First-principles data

hexagonal diamond Sn [P63/mmc] by PBEsol → elastic constant C44 18.89 GPa
NbMo3N4 [P-6m2] by PET-OMat-S (machine-learned potential) → elastic constant C44 231.8 GPa, Poisson's ratio (Hill average) 0.244, longitudinal speed of sound in a polycrystal 8.464 km/s, transverse speed of sound in a polycrystal 4.928 km/s, elastic Debye temperature 747.3 K
Pb3CdSSe3 [R3m] by PET-OMAD-S (machine-learned potential) → elastic constant C44 30.95 GPa, Poisson's ratio (Hill average) 0.329, longitudinal speed of sound in a polycrystal 3.212 km/s, transverse speed of sound in a polycrystal 1.621 km/s, elastic Debye temperature 182.4 K
SiO2 [P42/mnm], on the lattice of GeO2 by SevenNet-0 (machine-learned potential) → elastic constant C44 104.1 GPa, Poisson's ratio (Hill average) 0.111, longitudinal speed of sound in a polycrystal 7.817 km/s, transverse speed of sound in a polycrystal 5.171 km/s, elastic Debye temperature 788.7 K [measured: unstrained SiO2 (amorphous): transverse speed of sound = 3.76 km/s; unstrained SiO2 (amorphous, fused quartz): longitudinal speed of sound = 5968 m/s; unstrained SiO2 (amorphous, vitreous): Poisson's ratio = 0.17 (298 K); unstrained SiO2 (quartz, P3121): Debye temperature = 586 K (single crystal)]
BeSc3PS4 [P-43m] by PBE → elastic constant C44 47.26 GPa
wurtzite AlN [P63mc] by CHGNet 0.3.0 (machine-learned potential) → elastic constant C44 69.94 GPa, Poisson's ratio (Hill average) 0.354, Vickers hardness (empirical estimate) 10.56 GPa, longitudinal speed of sound in a polycrystal 9.834 km/s, transverse speed of sound in a polycrystal 4.673 km/s, elastic Debye temperature 712.0 K [measured: C44 = 120 GPa (wurtzite, 300 K), Poisson's ratio = 0.25 (hexagonal, ceramic), Vickers hardness = 12.01 GPa (298 K), longitudinal speed of sound = 10127 m/s (wurtzite), transverse speed of sound = 6.27 km/s (ceramic, density 3.23 g/cm3), Debye temperature = 1150 K (wurtzite)]
BaSr2Ru3O9 [P4/mmm] by MACE-MPA-0 (machine-learned potential) → elastic constant C44 66.16 GPa, Poisson's ratio (Hill average) 0.343, longitudinal speed of sound in a polycrystal 6.124 km/s, transverse speed of sound in a polycrystal 2.997 km/s, elastic Debye temperature 427.6 K
RhPtPb4 [I422] by PET-OMAD-S (machine-learned potential) → elastic constant C44 18.21 GPa, Poisson's ratio (Hill average) 0.365, longitudinal speed of sound in a polycrystal 2.895 km/s, transverse speed of sound in a polycrystal 1.334 km/s, elastic Debye temperature 158.8 K
Al3PAs2 [I-4m2] by GFN1-xTB (tight binding) → elastic constant C44 41.22 GPa, Poisson's ratio (Hill average) 0.301, Vickers hardness (empirical estimate) 4.718 GPa, longitudinal speed of sound in a polycrystal 5.714 km/s, transverse speed of sound in a polycrystal 3.047 km/s, elastic Debye temperature 364.3 K
GaAl4P5 [R3m] by PET-OMat-S+D3(BJ) (machine-learned potential) → elastic constant C44 42.71 GPa
ZrMoN2 [P-3m1] by PET-OMat-S (machine-learned potential) → elastic constant C44 183.6 GPa, Poisson's ratio (Hill average) 0.261, longitudinal speed of sound in a polycrystal 7.556 km/s, transverse speed of sound in a polycrystal 4.300 km/s, elastic Debye temperature 636.1 K
Li3As [P6/mmm] by PET-OMAD-S+D3(BJ) (machine-learned potential) → elastic constant C44 1.48 GPa, Poisson's ratio (Hill average) 0.296
RbKH2 [P4/mmm] by PET-OMAD-S (machine-learned potential) → elastic constant C44 8.45 GPa, Poisson's ratio (Hill average) 0.220, longitudinal speed of sound in a polycrystal 3.550 km/s, transverse speed of sound in a polycrystal 2.128 km/s, elastic Debye temperature 242.4 K
PtPd3Si4 [R3] by MACE-MPA-0 (machine-learned potential) → elastic constant C44 16.49 GPa, Poisson's ratio (Hill average) 0.443, longitudinal speed of sound in a polycrystal 3.939 km/s, transverse speed of sound in a polycrystal 1.256 km/s, elastic Debye temperature 175.2 K
rock-salt ZrN [Fm-3m] by PBE → elastic constant C44 117.0 GPa, Poisson's ratio (Hill average) 0.253, longitudinal speed of sound in a polycrystal 7.879 km/s, transverse speed of sound in a polycrystal 4.528 km/s, elastic Debye temperature 651.9 K [measured: C44 = 138 GPa (295 K, neutron scattering), Poisson's ratio = 0.25, Debye temperature = 515 K (B1, calorimetric, computed per mole of metal atoms, not per mole of all atoms, low-temperature specific heat)]
HfZrGeTiO8 [I-4] by SevenNet-0+D3(BJ) (machine-learned potential) → elastic constant C44 50.35 GPa
TaSiC2 [R3m] by PET-OMAD-S (machine-learned potential) → elastic constant C44 56.15 GPa
VTaC2 [P-6m2] by MACE-MPA-0 (machine-learned potential) → elastic constant C44 188.7 GPa, Poisson's ratio (Hill average) 0.280, longitudinal speed of sound in a polycrystal 7.350 km/s, transverse speed of sound in a polycrystal 4.064 km/s, elastic Debye temperature 626.1 K
Mo [Im-3m] by PBE → elastic constant C44 102.3 GPa, Drude plasma energy (mean over directions) 8.519 eV, resistivity times mean free path, ρλ (mean over directions) 6.098 10⁻¹⁶ Ω m², Poisson's ratio (Hill average) 0.300, longitudinal speed of sound in a polycrystal 6.454 km/s, transverse speed of sound in a polycrystal 3.452 km/s [measured: C44 = 109.2 GPa (single crystal, 273 K), plasma energy = 7.2 eV (295 K, Drude fit), Poisson's ratio = 0.3, longitudinal speed of sound = 6300 m/s (typical value), transverse speed of sound = 3497 m/s (bcc, polycrystal); Mo (Im-3m): product of resistivity and mean free path = 7.7 10⁻¹⁶ Ω m² (film, 295 K, by Fuchs' model, Fuchs-Sondheimer fit of resistivity against thickness)]
PbZrO2I2 [P4mm] by SevenNet-0+D3(BJ) (machine-learned potential) → elastic constant C44 12.22 GPa, Poisson's ratio (Hill average) 0.281
Sn2SeTe [P4/mmm], external pressure of 1.5 GPa by PET-OMat-S (machine-learned potential) → elastic constant C44 8.87 GPa, Poisson's ratio (Hill average) 0.318, longitudinal speed of sound in a polycrystal 3.571 km/s, transverse speed of sound in a polycrystal 1.846 km/s, elastic Debye temperature 199.1 K
Y2In2AlN5 [R-3m] by MACE-MPA-0+D3(BJ) (machine-learned potential) → elastic constant C44 91.11 GPa, Poisson's ratio (Hill average) 0.285, longitudinal speed of sound in a polycrystal 6.535 km/s, transverse speed of sound in a polycrystal 3.581 km/s, elastic Debye temperature 512.7 K
AuZn3 [Pm-3m] by PW91 → elastic constant C44 40.43 GPa, Poisson's ratio (Hill average) 0.368, longitudinal speed of sound in a polycrystal 4.154 km/s, transverse speed of sound in a polycrystal 1.897 km/s, elastic Debye temperature 258.9 K
GeZn3O4 [P4/mmm] by MACE-MPA-0 (machine-learned potential) → elastic constant C44 39.08 GPa